At the HSE level, a neutral Ti-on-Si antisite (site 3 of 3) in Ti4Si3Ge (P2/m) (32-atom cell) shows a DOS within ~0.4 eV of EF of 0.423 states/eV per atom.
According to TASK, ordered Cd0.25Hg0.75Se (Pmn21, no. 31) has a calculated bandgap of 0.28 eV.
At the PET-MAD-S 1.6 (machine-learned potential) level, the Ca-Sn compound Ca3Sn (P63/mmc, no. 194) shows a softest optical mode frequency at q = 0 (negative if unstable) of -36.10 cm^-1.
Experimentally, undoped SrNbNO2 (alloy, I4/mcm) has a band gap of 1.9 eV (optical absorption edge). According to AK13, a Ge-for-N substitution in SrNbNO2 (Ima2, no. 46) (1 of 6 replaced) (remark: doubtful: the moment doesn't fit the electron count, so bands are partly filled on this k-mesh) has a calculated largest gap near EF of 0.487 eV and a calculated electronic gap between occupied and empty levels of 0.000 eV.
At the r²SCAN level, a neutral O interstitial in cesium strontium tin selenide (Cs4SrSn3Se9) (R3, no. 146) (34-atom supercell, referenced to the pure elements) shows a ΔEf of -0.45 eV.
According to TM, a Si-for-As substitution (site 1 of 2) in In3PAsSb (Pm, no. 6) (1 of 4 replaced) has a substitution energy of 1.30 eV.
According to GGA-PBEsol, the (001) surface of Sc6MnGa5 (Immm) (13.9 Å film) has a vacuum work function of 4.00 eV.
According to SevenNet-l3i5 (machine-learned potential), a S-for-P substitution (site 5 of 8) in ordered In0.875Ga0.125P (Cm, no. 8) (1 of 16 replaced) has a substitution energy of -0.56 eV.